Simulation summary

DFT-PBE gives monoclinic CuF2 (space group P21/c) a formation energy of -1.52 eV per atom. Experiment gives it a formation enthalpy of -542.7 kJ/mol (298 K).
DFT-PBEsol gives Sn₃HgCs₂Se₈ (space group P2₁2₁2₁, No. 19) a volume of 32.9 Å³ per atom. When it is measured, the volume is 33.20 Å³/atom (293 K, diffraction).
r2SCAN+rVV10 gives B1 HfN a volume of 11.5 Å³ per atom. Experimentally, it has a volume of 11.53 Å³/atom (diffraction).
optB88-vdW predicts that InTiNi₂ (space group Fm-3m, No. 225) has a volume of 14.3 Å³ per atom.
r2SCAN+D4 gives Li3BO3 (space group P21/c) a lattice constant a of 3.226 Å, a lattice constant b of 9.118 Å, a lattice constant c of 8.247 Å and a cell angle β of 100.90 degrees.
optB88-vdW predicts that rock salt CaO (space group Fm-3m, No. 225) has an elastic constant C33 of 228 GPa, an elastic constant C44 of 76.9 GPa and an elastic constant C66 of 76.9 GPa. When it is measured, the C44 is 81 GPa (single crystal, single-crystal ultrasonics).
AM05 predicts that LiF (space group Fm-3m) has a lattice constant a of 4.039 Å. Experiment gives LiF (Fm-3m) a = 4.017 Å.
MS2 predicts that MnBi₂Te₄ (space group R-3m, No. 166) has a lattice constant a of 4.286 Å and a lattice constant c of 41.219 Å. Measurements on MnBi2Te4 (R-3m) find a = 4.324, c = 40.888 Å (295 K, X-ray powder diffraction).
DFT-PBE predicts that triclinic TlSbS₂ has a volume of 29.5 Å³ per atom. As measured, TlSbS2 (P-1) has a volume of 26.66 Å³/atom (diffraction).
r2SCAN+D3 predicts that zinc blende HgSe (remark: without LO-TO splitting) has a highest zone-center phonon frequency of 121 cm⁻¹. Experiment gives it a highest zone-centre phonon of 133 cm⁻¹ (90 K, Raman scattering).
B3LYP predicts that NaLuS2 (space group R-3m) has a computed band gap of 3.81 eV.
r2SCAN+rVV10 predicts that cubic ZnTe has a formation energy of -0.53 eV per atom. Measurements on it find a formation enthalpy of -117.57 kJ/mol.
rev-vdW-DF2 predicts that Ga₃Rh (space group P4₂/mnm, No. 136) has a formation energy of -0.39 eV per atom. When Ga3Rh (P42/mnm) is measured, the formation enthalpy is -179 kJ/mol (by direct synthesis calorimetry).
revTPSS predicts that RbH₃Se₂O₆ (space group P2₁2₁2₁, No. 19) has a lattice constant a of 6.055 Å, a lattice constant b of 6.526 Å and a lattice constant c of 18.144 Å. Measurements on RbH3Se2O6 (P212121) find a = 5.919, b = 6.252, c = 17.951 Å (diffraction, on the paper's own axes).
BLYP gives marcasite FeTe₂ a computed band gap of 0.10 eV. Experimentally, it has a band gap of 0.92 eV (marcasite, polycrystal, thermal gap, from data above 600 K).
HISS predicts that ZrCuRbSe₃ (space group Cmcm, No. 63) (on the r2SCAN+rVV10 structure) has a computed band gap of 1.32 eV. In experiments on it, the band gap is 0.95 eV (diffuse reflectance).